Calculated properties

SevenNet-0 (machine-learned potential) gives Rh₃Co₄Pt (space group Pmm2, #25) a V/N of 12.9 Å3/atom. LDA gives Y₆Ga₂CN (space group P4/mmm, #123) a V/N of 21.0 Å3/atom. r2SCAN+D3(BJ) gives C8H6F3NO (space group P-1) (at 3 GPa) a V/N of 8.3 Å3/atom. Experiment gives C8H6F3NO (P-1) at ambient pressure a volume of 10.30 Å³/atom (150 K, diffraction). r²SCAN gives Sr₂Pt₄AgP₃ (space group P4̄m2, #115) a V/N of 18.8 Å3/atom. PET-MAD-S 1.6+D3(BJ) (machine-learned potential) gives ordered W₀.₅Mo₀.₅AsBr (space group P3m1, #156) (-1% (0001) biaxial strain) a V/N of 20.5 Å3/atom. r2SCAN+D3(BJ) gives IrOBr (space group Pmmn) a V/N of 18.0 Å3/atom. rVV10 predicts that C₈H₁₀P₂ (space group P2₁/c, #14) (at 1 GPa) has a V/N of 9.9 Å3/atom. r²SCAN gives In₂AlSe₄ (space group I4̄, #82) (-0.75% (001) biaxial strain) a V/N of 29.2 Å3/atom.